DFT results

crystal	space group	case	expt.	functional	remark	result
Au₂Cu	Cmcm	-	-	PBEsol	-	power reflection coefficient at 589 nm 66.01 %; real part of the complex refractive index at 589 nm 1.407; extinction coefficient k at 589 nm 3.281; real part of the complex refractive index at 193 nm 1.564; extinction coefficient k at 193 nm 1.520
Cd₂Si₂PAs₃	P1	P1 order with 58% unlike pairs	-	PET-OMat-S (machine-learned potential)	-	ΔH_f -0.05 eV atom⁻¹
D019 Ni₃Sn	-	-1% uniaxial strain along [0001]	-	PBEsol	-	E_strain 1.055 meV/atom; uniaxial tensile stress (negative in compression) -2.662 GPa
Pd₃Ni₇	C2/m	-	-	PBEsol	-	cell volume per atom 11.8 A^3/atom
VNi₇	P6̄m2	-	-	r2SCAN	-	ΔH_f -0.04 eV atom⁻¹
In2Cu3SnSb3	Cm	+1.5% uniaxial strain along [010]	-	r2SCAN	-	longest center-to-vertex distance in the Cu coordination polyhedron 2.998 Å; average transverse strain -0.749 %
Zr2Ni4ZnAl	P-3m1	-	-	PBEsol	without LO-TO splitting	highest phonon wavenumber at q = 0 (without LO–TO splitting) 359 cm^-1
C₅FeO₅	C2/c	at 6 GPa	-	LDA	doubtful	hole conductivity effective mass (directional harmonic mean) 3.238 m_0
SrAu₂GeO₄	I222	-	-	GW (G0W0@r²SCAN)	-	onset energy of strong light absorption (abs. coeff. 10/μm) 3.338 eV; power reflection coefficient at 589 nm 17.75 %; real part of the complex refractive index at 589 nm 2.456; extinction coefficient k at 589 nm 0.000; real part of the complex refractive index at 193 nm 1.987; extinction coefficient k at 193 nm 0.890
InGa₃N₄	Pmm2	-	InGa3N4 (alloy, P63mc): band gap 2.55 eV (film, 105 nm, 295 K, optical transmission)	PBEsol+D3(BJ)	-	calculated E_gap 0.87 eV
FeMn2Ni	P2/m	-	-	r²SCAN+SOC	-	net spin moment 2.12 μB per atom
Ir₅Ni₃	I4̄m2	-1.6% biaxial strain in the (001) plane	-	PBEsol	-	cell volume per atom 12.6 A^3/atom
AgCu2In5	Cm	-	-	PET-OMat-S (machine-learned potential)	without LO-TO splitting	highest phonon wavenumber at q = 0 (without LO–TO splitting) 176 cm^-1
Fe₂PdMn₆	C2/m	+0.8% biaxial strain in the (001) plane	-	MACE-MPA-0 (machine-learned potential)	not the ground state	cell volume per atom 12.1 A^3/atom
AlInN2	P3m1	-	-	PET-OMat-S+D3(BJ) (machine-learned potential)	-	cell volume per atom 13.0 A^3/atom
Ta₃Ni₂	I4/mmm	-	-	PBEsol	-	density of states N(E) averaged over approximately E_F ± 0.2 eV 0.755 states/eV per atom; modulus of rigidity (Hill average) 62.94 GPa; isotropic Young's modulus in the Voigt–Reuss–Hill (VRH) scheme 172.5 GPa; C11 264.6 GPa; C12 229.8 GPa; C13 179.1 GPa